Computed values

Within EAM (force field), CuZr (Cmcm) (remark: doubtful: it relaxed to a cell whose proportions differ from the given one's by over 8%) is found to have a volume of 18.2 Å³ per atom.
Within PBE+D3(BJ), periclase (MgO) is found to have a volume of 9.3 Å³ per atom. As measured, MgO (Fm-3m) has a volume of 9.34 Å³/atom (296 K, diffraction).
Within BLYP, monoclinic ordered Mg0.25Zn0.75O (Cc) is found to have a volume of 12.7 Å³ per atom.
cubic V2MoRu (Fm-3m) (external pressure of 3 GPa) was studied in PBEsol, where its volume equals 13.4 Å³ per atom.
Within SevenNet-0 (machine-learned potential), TaNb5N6 (Cm) is found to have a volume of 11.1 Å³ per atom.
MnP-type NiSi (uniaxial [001] strain of +2.4%) was studied in GFN1-xTB (tight binding) (remark: doubtful: it relaxed to a cell whose proportions differ from the given one's by over 8%), where its volume equals 14.1 Å³ per atom. In the lab, unstrained NiSi (Pnma) shows a volume of 12.15 Å³/atom (diffraction).
Within LDA, monoclinic TiVSi4 (P2/c) (uniaxial [100] strain of +1%) is found to have a volume of 12.9 Å³ per atom.
trigonal InAl2Sb3 (P3m1) was studied in PBE, where its volume equals 32.3 Å³ per atom.
cubic SnTiO3 was studied in r²SCAN+rVV10, where its volume equals 11.9 Å³ per atom.
Within r2SCAN, RhCu (Cmmm) is found to have a volume of 13.0 Å³ per atom.
LaYAl2O6 (I-42m) (at 1.5 GPa) was studied in r2SCAN, where its volume equals 10.4 Å³ per atom.
Lu3NiGa5 (P-62m) was studied in MS2, where its volume equals 17.6 Å³ per atom.
cubic ordered Ga0.75In0.25N (P-43m) was studied in PBEsol, where its volume equals 12.3 Å³ per atom.
tetragonal La3Ni2B2N3 (I4/mmm) was studied in r2SCAN, where its volume equals 14.0 Å³ per atom. In experiments on La3Ni2B2N3 (I4/mmm), the volume is 14.38 Å³/atom (diffraction).
Within RPBE, cubic CuIn (Pm-3m) is found to have a volume of 18.7 Å³ per atom.
PbAs2S4 (Pnma) (at 3 GPa) was studied in PBE, where its volume equals 21.3 Å³ per atom. Measurements on PbAs2S4 (Pnma) at ambient pressure find a volume of 23.16 Å³/atom (diffraction).
tetragonal Cu2AsCl (P4mm) was studied in LDA, where its volume equals 17.6 Å³ per atom.
tetragonal LuNbO4 (I4_1/amd) was studied in PBEsol, where its volume equals 13.9 Å³ per atom.
rhombohedral ordered GaP0.2As0.8 (R3m) was studied in GFN1-xTB (tight binding), where its volume equals 23.7 Å³ per atom.
tetragonal ordered Ge0.75Si0.25 (P-4m2) was studied in PBEsol, where its volume equals 22.0 Å³ per atom.
Within LAK, rhombohedral CdInAlO4 (R3m) ((0001)-plane biaxial strain: +1.5%) is found to have a volume of 12.8 Å³ per atom.
Within PBEsol, hexagonal ordered Sn0.5Ge0.5 (P6_3/mmc) is found to have a volume of 23.8 Å³ per atom.
rhombohedral YGaN2 (R-3m) was studied in PET-MAD-S 1.6 (machine-learned potential), where its volume equals 11.9 Å³ per atom.
Within Stillinger-Weber (force field), trigonal ordered Cd0.5Zn0.5Se (P3m1) is found to have a volume of 25.1 Å³ per atom.